Computed values

Ni$_2$Lu$_2$O$_7$ (Fd$\bar{3}$m)
functional: r2SCANh
heat of formation: -2.29 eV atom⁻¹

Ga$_4$Be$_3$Si$_3$B$_2$N$_{12}$ (Pc)
functional: hybrid DFT (HSE06)
heat of formation: -0.94 eV atom⁻¹

V$_9$NbO$_{10}$ (I4$_1$/a)
functional: r2SCAN+U
heat of formation: -2.04 eV atom⁻¹

gamma-TiCu (P4/nmm)
functional: DFT (r2SCAN)
heat of formation: -0.14 eV atom⁻¹
measured: formation enthalpy -22.25 kJ/mol (calorimetry)

Tl2Si2O7 (P21/c)
functional: DFT (r2SCAN)
heat of formation: -1.99 eV atom⁻¹

Cu$_3$Ni$_6$Mg$_4$Ba$_2$ (R$\bar{3}$m)
functional: DFT (r2SCAN)
heat of formation: -0.06 eV atom⁻¹

PtWSi$_4$ (Cmce)
functional: DFT (r2SCAN)
heat of formation: -0.19 eV atom⁻¹

Ta$_4$LiB$_5$ (Cmcm)
functional: DFT (r2SCAN)
heat of formation: -0.58 eV atom⁻¹

W$_2$PbCaO$_8$ (I$\bar{4}$)
functional: DFT (r2SCAN)
heat of formation: -2.47 eV atom⁻¹

Ga$_3$Mg$_3$N$_5$ (R3m)
functional: hybrid DFT (HSE06)
heat of formation: -0.60 eV atom⁻¹

Al$_4$Ga$_2$As$_6$H (P1)
functional: r2SCAN+rVV10
heat of formation: -0.41 eV atom⁻¹

HfPbO$_3$ (R3c)
functional: DFT (r2SCAN)
heat of formation: -2.78 eV atom⁻¹

Os$_5$Ti$_4$Ge (P4/m)
functional: DFT (r2SCAN)
heat of formation: -0.65 eV atom⁻¹

Ta$_{16}$Al$_7$BeO$_{48}$ (Cmmm)
functional: DFT (r2SCAN)
heat of formation: -3.05 eV atom⁻¹

antiperovskite SnCa$_3$O (Pm$\bar{3}$m)
functional: r2SCAN+rVV10
heat of formation: -1.85 eV atom⁻¹

Rh4Pd4Zn6Te (P4mm)
functional: DFT (r2SCAN)
heat of formation: -0.46 eV atom⁻¹

AlFe$_6$Zr$_4$Si (P$\bar{3}$m1)
functional: DFT (r2SCAN)
heat of formation: -0.38 eV atom⁻¹

Ag$_{10}$TcP$_4$O$_{16}$F (I$\bar{4}$)
functional: DFT (r2SCAN)
heat of formation: -1.30 eV atom⁻¹

AlOsRuTi (F$\bar{4}$3m)
functional: DFT (r2SCAN)
heat of formation: -0.74 eV atom⁻¹

MgBa$_3$Si$_2$O$_8$ (P$\bar{3}$m1)
functional: DFT (r2SCAN)
heat of formation: -3.22 eV atom⁻¹

Bi$_{12}$O$_{20}$As (I23)
functional: r2SCAN+rVV10
heat of formation: -1.36 eV atom⁻¹

K2LiAg3Sb2S8 (P-4)
functional: DFT (r2SCAN)
heat of formation: -0.63 eV atom⁻¹

ordered Cd$_{0.5}$Zn$_{0.5}$SnN$_2$ (Pc)
functional: r2SCAN+rVV10
heat of formation: -0.04 eV atom⁻¹

antifluorite Mg$_2$C
functional: DFT (r2SCAN)
heat of formation: 0.16 eV atom⁻¹

TiSiO$_4$ (Pnma)
functional: DFT (r2SCAN)
heat of formation: -3.08 eV atom⁻¹

Al$_{31}$GdO$_{48}$ (P1)
functional: DFT (r2SCAN)
heat of formation: -3.19 eV atom⁻¹

Bi$_3$GeVMoO$_{12}$ (P1)
functional: DFT (r2SCAN)
heat of formation: -1.86 eV atom⁻¹

Pb$_3$CsO$_6$ (Cmcm)
functional: DFT (r2SCAN)
heat of formation: -1.09 eV atom⁻¹

NbMg$_2$Na$_3$O$_6$ (C2/m)
functional: DFT-PBEsol
heat of formation: -2.41 eV atom⁻¹

Mo$_{16}$Mg$_8$O$_{31}$F (Cm)
functional: r2SCAN+U
heat of formation: -2.23 eV atom⁻¹

CrHf$_{11}$Mg$_{12}$B$_{47}$C (Cm)
functional: DFT (r2SCAN)
heat of formation: -0.55 eV atom⁻¹

SnRaO$_3$ (P6$_3$/mmc)
functional: r2SCAN+rVV10
heat of formation: -2.46 eV atom⁻¹